Formula  Symmetry  Case  Theory  Remark  Result  experiment
VMoCr2C2  Pm  -  PBEsol  -  Debye temperature (elastic) 704.8 K  -
V5Mo  P-3m1  -  WC  -  mean atomic volume 13.5 Å^3/atom  -
YAl2  Fd-3m  -  MACE-MPA-0 (machine-learned potential)  -  mean atomic volume 20.4 Å^3/atom  -
delta-tungsten carbide  -  -3% uniaxial deformation along [11-20]  PET-OMat-S (machine-learned potential)  -  mean atomic volume 10.4 Å^3/atom  unstrained WC (P-6m2): volume 10.38 Å³/atom (diffraction)
MnNF  Pmn21  external pressure of 8 GPa  PBEsol+U  -  maximum atom-resolved spin moment 2.786 μ_B  -
Ti3MoSi2  P-3m1  -  MS-PBEl  -  electronic DOS in a window of about ±0.2 eV centered on the Fermi energy 0.656 states/eV per atom  -
Cu3Au-type VPt3  -  under biaxial strain of +2% in the (001) plane  MEAM (force field)  -  mean atomic volume 14.7 Å^3/atom  unstrained VPt3 (Pm-3m): volume 14.49 Å³/atom (diffraction)
CoPd2PtTe6  R-3  external pressure of 0.5 GPa  SOGGA  doubtful  electronic DOS in a window of about ±0.2 eV centered on the Fermi energy 0.469 states/eV per atom  -
C16H28N2O2Zn  C2  -  r2SCAN+rVV10  -  theoretical lowest direct bandgap 3.079 eV  -
MnPd2Ag  P4/mmm  external pressure of 16 GPa  HSEsol  -  electronic DOS in a window of about ±0.2 eV centered on the Fermi energy 0.201 states/eV per atom; spin polarisation of the electronic states near the Fermi level -3.59 %; maximum atom-resolved spin moment 4.394 μ_B  -
Ba3Te2O9  R-3m  -  r2SCAN  -  formation energy per atom -2.17 eV/atom  -
trirutile-type magnesium tantalate  -  -3% uniaxial deformation along [110]  r2SCAN+SOC  -  harmonic mean of the directional hole effective masses 1.830 m0; strain energy 12.70 meV atom⁻¹; axial stress under uniaxial loading (tensile positive) -12.14 GPa  -